ScInS3 (I41/amd), no spin by r²SCAN+rVV10 -> crystallographic density D<sub>x</sub> 3.68 g/cm^3, atomisation energy per atom 4.68 eV/atom
CoMoC2O4N2H8 (P21/c) by DFT-r2SCAN -> E<sub>form</sub> -0.77 eV/atom
Fe4 Sc1 Y1 (F-43m, cubic) by DFT-r2SCAN -> mean atomic volume 15.6 Å^3/atom
Al1 Ca24 Co5 O36 (P-3, trigonal) by r²SCAN+U -> modulus of rigidity 66 GPa, modulus of elasticity in tension 168 GPa
F5 Sr2 (Ibam, orthorhombic) by DFT-r2SCAN -> crystallographic density D<sub>x</sub> 4.58 g/cm^3, energy above the convex hull of competing phases 32 meV/atom, atomisation energy per atom 4.75 eV/atom, D(E<sub>F</sub>) 0.10 per eV per atom
C1 Ti2 (I4<sub>1</sub>/amd, tetragonal) by DFT-r2SCAN -> E<sub>form</sub> -0.70 eV/atom
fluoroperovskite CsCaF<sub>3</sub> by r²SCAN+rVV10 -> magnetization M 0.00 μB/atom
AgInTe2 (I-42d) by DFT-r2SCAN -> E<sub>form</sub> -0.38 eV/atom; vs measured: formation enthalpy -115.1 kJ/mol (powder, 298 K, solid-state EMF at 420-489 K)
In31 O32 Ti1 (I4mm, tetragonal) by DFT-r2SCAN -> crystallographic density D<sub>x</sub> 5.85 g/cm^3, energy above the convex hull of competing phases 32 meV/atom, atomisation energy per atom 4.23 eV/atom, D(E<sub>F</sub>) 0.05 per eV per atom
Nb1 P1 Zr1 (Pnma, orthorhombic) by DFT-r2SCAN -> crystallographic density D<sub>x</sub> 6.97 g/cm^3, energy above the convex hull of competing phases -86 meV/atom, atomisation energy per atom 6.37 eV/atom, D(E<sub>F</sub>) 0.45 per eV per atom
Ga1 Mn6 Si5 Zr1 (P-6m2, hexagonal) by DFT-r2SCAN -> crystallographic density D<sub>x</sub> 6.08 g/cm^3, energy above the convex hull of competing phases 61 meV/atom, atomisation energy per atom 4.32 eV/atom, D(E<sub>F</sub>) 0.21 per eV per atom
Gd8 Nb7 O32 V1 (C2, monoclinic) by DFT-r2SCAN -> E<sub>form</sub> -3.38 eV/atom
Ag3 Br6 Gd1 (C2, monoclinic) by r²SCAN+rVV10 -> modulus of rigidity 9 GPa, modulus of elasticity in tension 24 GPa
Cu9 Sr1 Zn2 (I4<sub>1</sub>/amd, tetragonal) by DFT-r2SCAN -> crystallographic density D<sub>x</sub> 7.80 g/cm^3, energy above the convex hull of competing phases 29 meV/atom, atomisation energy per atom 3.37 eV/atom, D(E<sub>F</sub>) 0.32 per eV per atom
N1 Ta3 Zn3 (Fd-3m, cubic) by DFT-r2SCAN -> E<sub>form</sub> -0.55 eV/atom
Co1 In2 (010) (Fddd, orthorhombic) by r²SCAN+rVV10 -> work function Φ 4.16 eV
monoclinic Ga<sub>2</sub>Se<sub>3</sub> by DFT-r2SCAN -> mean atomic volume 25.2 Å^3/atom; vs measured: volume 24.56 Å³/atom (diffraction)
Hg1 Se3 Zn2 (Cc, monoclinic), Sn at the Se position (Sn<sub>Se</sub>) by the study of a defect (r²SCAN+rVV10, against HSE06's band edges) -> defect formation energy at mid-gap under the most favorable growth conditions 1.84 eV, defect formation energy at mid-gap on the lowest-energy site under the most favorable growth conditions 1.84 eV
Be1 Cd4 Te5 (P3m1, trigonal) by DFT-HSE06 -> calculated E<sub>g</sub> 1.66 eV
O4 Sn1 Zr1 (010) (Cmmm, orthorhombic) by DFT-r2SCAN -> specific surface energy 1.31 J m⁻²
HoInS2 (R-3m) by a search for surface states (r²SCAN+rVV10) (remark: 4f levels left out) -> surface band gap (semilocal DFT) 1.15 eV
Mg1 O20 V8 (Pm, monoclinic) by r²SCAN+rVV10 (remark: the magnetic order is undecided) -> magnetization M 0.07 μB/atom
Ag1 In1 Se3 Zn1 (110) (I-42d, tetragonal) by r²SCAN+rVV10 -> IP 5.79 eV
Al1 Pd2 Sr1 (Pmmn, orthorhombic) by DFT-r2SCAN -> E<sub>form</sub> -0.79 eV/atom